Computed values

crystal & symmetry & case & theory & remark & result & measured \\
\hline
Nb₂Mo₄IrPt & Pmmm, No. 47 & - & PET-OMat-S (machine-learned potential) & - & formation energy per atom -0.2 eV atom⁻¹ & - \\
cubic spinel zinc germanate & - & - & r2SCAN & - & mean high-frequency relative permittivity 4.123; long-wavelength index of refraction (isotropic average) 2.031; refractive index difference ne − no 0.000 & Zn2GeO4 (R-3): refractive index 1.802 (at 589 nm, greatest principal value) \\
CoCuAl₂ & Cmme, No. 67 & on the lattice of IrCuAl2 & r2SCAN+rVV10 & - & electronic DOS in a window of about ±0.2 eV centered on the Fermi energy 0.118 states/eV per atom & - \\
BeZn₄STe₄ & I4̄, No. 82 & - & HISS & - & calculated lowest direct bandgap 3.134 eV & - \\
Rb₃YBr₆ & R3̄, No. 148 & - & HSE06 & - & lowest zone-centre optic mode frequency (negative when imaginary) 33.52 cm^-1 & - \\
NaInTe2 & P-4m2 & - & PET-MAD-S 1.6 (machine-learned potential) & - & lowest zone-centre optic mode frequency (negative when imaginary) 39.08 cm^-1 & - \\
strontium zinc oxide & P3₁21, No. 152 & - & HISS & - & lowest zone-centre optic mode frequency (negative when imaginary) 45.22 cm^-1 & - \\
TiV2CN2 & I4mm & - & r2SCAN & - & electronic DOS in a window of about ±0.2 eV centered on the Fermi energy 0.520 states/eV per atom; direction-averaged ωp 5.814 eV; bare in-plane plasma frequency ωp,ab 7.010 eV; ωp ∥ c 1.776 eV; direction-averaged ρλ 7.111 10⁻¹⁶ Ω m²; in-plane ρλ product 4.989 10⁻¹⁶ Ω m² & - \\
Ca₂Pd₃Sn₂ & R3m, No. 160 & - & r2SCAN & - & electronic DOS in a window of about ±0.2 eV centered on the Fermi energy 0.545 states/eV per atom & - \\
TaRu3Al2 & P4/mmm & - & HISS & - & electronic DOS in a window of about ±0.2 eV centered on the Fermi energy 0.212 states/eV per atom; shear modulus (VRH average) 147.2 GPa; VRH-averaged elastic modulus E 369.9 GPa; stiffness matrix element C11 502.4 GPa; stiffness matrix element C12 132.6 GPa; stiffness matrix element C13 134.3 GPa & - \\
Hg₂Zn₃Se₂Te₃ & R3m, No. 160 & - & PBEsol+U & - & calculated band-gap energy 0.0 eV & - \\
Cd₃Se₂Te & C222, No. 21 & - & PET-OMAD-S+D3(BJ) (machine-learned potential) & - & cell volume per atom 29 Å³/atom & - \\
RbK₃Zn₂Se₄ & Cm, No. 8 & - & r2SCAN & - & total (electronic + ionic) dielectric constant 8 & - \\
Cr3Si-type trimolybdenum silicide & - & - & PBEsol & doubtful & electronic DOS in a window of about ±0.2 eV centered on the Fermi energy 0.409 states/eV per atom & - \\
YScZnIn & F4̄3m, No. 216 & - & SevenNet-l3i5 (machine-learned potential) & - & cell volume per atom 23 Å³/atom & - \\
SrMgZnGa₂ & I4̄m2, No. 119 & at 4 GPa & r2SCAN & - & lattice parameter a 4.298 Å; cell length c 11.08 Å; ρ 5.141 g/cm^3; mean distance to the closest neighbouring atom 2.703 Å; shortest Sr nearest-neighbour distance 3.282 Å; maximum first-shell bond length around strontium 3.506 Å & - \\
MgZrIrAl & F4̄3m, No. 216 & - & r2SCAN & without LO-TO splitting & highest-frequency Γ mode without LO–TO splitting 338 cm^-1 & - \\
MnSTe & F4̄3m, No. 216 & - & TM & doubtful: the cell isn't fully relaxed & formation energy per atom -0.5 eV atom⁻¹ & - \\
TaNb3Mo2C3 & P3m1 & - & PBEsol & - & formation energy per atom -0.5 eV atom⁻¹ & - \\
Co2NiPt2Cu & I4/mmm & - & r2SCAN & - & cell volume per atom 13 Å³/atom & - \\
YScO₂S & P4mm, No. 99 & - & TPSSh & - & calculated lowest direct bandgap 4.239 eV & - \\
Na2LaScSeS3 & Pm & - & PBEsol & - & cell volume per atom 23 Å³/atom & - \\
TiNb₂Al₉ & Fmmm, No. 69 & - & HSE06 & - & formation energy per atom -0.5 eV atom⁻¹ & - \\
Al₂S₂Se & Imm2, No. 44 & - & PET-OMAD-S (machine-learned potential) & - & formation energy per atom -1.0 eV atom⁻¹ & - \\
Ta6Cr2FeCo3 & Immm & - & PBEsol & - & electronic DOS in a window of about ±0.4 eV centered on the Fermi energy 0.822 states/eV per atom; degree of spin polarisation around EF 22.27 %; shear modulus (VRH average) 79.37 GPa; VRH-averaged elastic modulus E 214.1 GPa; maximum spin magnetic moment on a single atom 1.071 μB; Hill-averaged Poisson ratio 0.349 & - \\
Mg2HgCd3S3Te3 & P31m & - & SevenNet-l3i5 (machine-learned potential) & - & formation energy per atom -0.6 eV atom⁻¹ & - \\
KO4Cl & I-42m & - & PBEsol & - & formation energy per atom -0.8 eV atom⁻¹ & KO4Cl (Pnma): formation enthalpy -432.8 kJ/mol (298.15 K, evaluated thermochemical table) \\
Zn₄SeTe₃ & R3̄m, No. 166 & - & SevenNet-0 (machine-learned potential) & - & formation energy per atom -0.3 eV atom⁻¹ & - \\
HgZnSSe & P3m1, No. 156 & +2% biaxial strain in the (0001) plane & AM05 & - & cell volume per atom 25 Å³/atom & - \\
Ca₂LaTaO₆ & C2/m, No. 12 & - & PBEsol & without LO-TO splitting & highest-frequency Γ mode without LO–TO splitting 762 cm^-1 & - \\
GaAl₄P₂N₃ & C2, No. 5 & - & r2SCAN & - & ρ 3.378 g/cm^3; mean distance to the closest neighbouring atom 2.005 Å; lattice parameter a 10.60 Å; lattice constant b 4.804 Å; cell length c 7.589 Å; cell angle beta (conventional cell) 134.2 ° & - \\
VTaC₂ & P4mm, No. 99 & - & r2SCAN & - & ρ 10.42 g/cm^3; mean distance to the closest neighbouring atom 2.096 Å; lattice parameter a 3.065 Å; cell length c 13.02 Å; ⟨d⟩ from the V site to its 6 NNs 2.156 Å & - \\